Simulation summary

[DFT-PBEsol] Hg3S2Se (P-3m1), cell parameters taken from Pb3S2Se: density of electronic states g(E) within roughly 0.2 eV on either side of the Fermi level = 0.556 states/eV per atom
[MACE-MPA-0 (machine-learned potential)] KScZr2O6 (I-42m): lowest ω_opt(Γ) (< 0 if imaginary) = -219.0 cm-1
[DFT-PBE] Fe6PtGe (P4/mmm): density of electronic states g(E) within roughly 0.2 eV on either side of the Fermi level = 0.778 states/eV per atom, spin polarisation near the Fermi level = -32.31 %, maximum atom-resolved spin moment = 2.617 μ_B
[PET-OMAD-S (machine-learned potential)] Sn3Si2C3 (Amm2), P = 9 GPa: average volume per atom = 16.0 Å³ per atom
[DFT-PBEsol] GdY3Ni4Sb4 (P-43m): ΔEf = -0.95 eV per atom
[PW91] Cr2AlGaO6 (R3) (remark: not the ground state; doubtful: it includes the strain energy of another functional's geometry): ΔEf = -2.27 eV per atom
[PET-OMat-S (machine-learned potential)] ordered Hf0.25Zr0.75O2 (Amm2), +3.6% [001]/[010] shear strain: E_strained − E_unstrained = 0.696 meV/atom, σ_shear = 0.533 GPa
[HSE06@PBE] Y2SSe2 (P-6m2): calculated VBM–CBM gap = 1.85 eV
[MACE-MPA-0 (machine-learned potential)] In2AlN2As (Imm2): G_VRH = 36.16 GPa, VRH-averaged elastic modulus E = 96.85 GPa, ν (Hill average) = 0.339, Vickers hardness (empirical model) = 5.461 GPa, polycrystalline longitudinal elastic wave velocity vl = 5.117 km/s, polycrystalline shear wave velocity = 2.525 km/s
[PET-OMAD-S (machine-learned potential)] ZnS (P63/mmc): ΔEf = -0.54 eV per atom [measured: ZnS (phase not stated): formation enthalpy -205.98 kJ/mol, or -1.0674 eV/atom (298.15 K)]
[DFT-PBE] M'-YTaO4 (P2/c), at 5 GPa: calculated minimum direct band gap = 4.410 eV [measured: YTaO4 (C2/c) at ambient pressure: band gap 5.0 eV (transmittance)]
[HSE06@PBE] zinc blende GaN (F-43m), P = 4 GPa: calculated minimum direct band gap = 3.184 eV [measured: GaN (zinc blende, F-43m) at ambient pressure: band gap 3.28 eV (direct)]
[DFT-PBE] CSi3 (P3m1): lowest ω_opt(Γ) (< 0 if imaginary) = 136.0 cm-1
[DFT-PBEsol] WAs2 (P63/mmc) (remark: without LO-TO splitting): highest-frequency Γ mode without LO–TO splitting = 336 cm-1
[DFT-PBE] Sc3AlN4 (R-3m), -1% uniaxial strain along [11-20] (remark: doubtful: the gap is so narrow that the bands may be inverted): harmonic average of the effective mass of holes over crystal directions = 0.407 m_e
[DFT-PBEsol] ordered Bi2Se0.5S0.5 (Pc): ΔEf = -0.08 eV per atom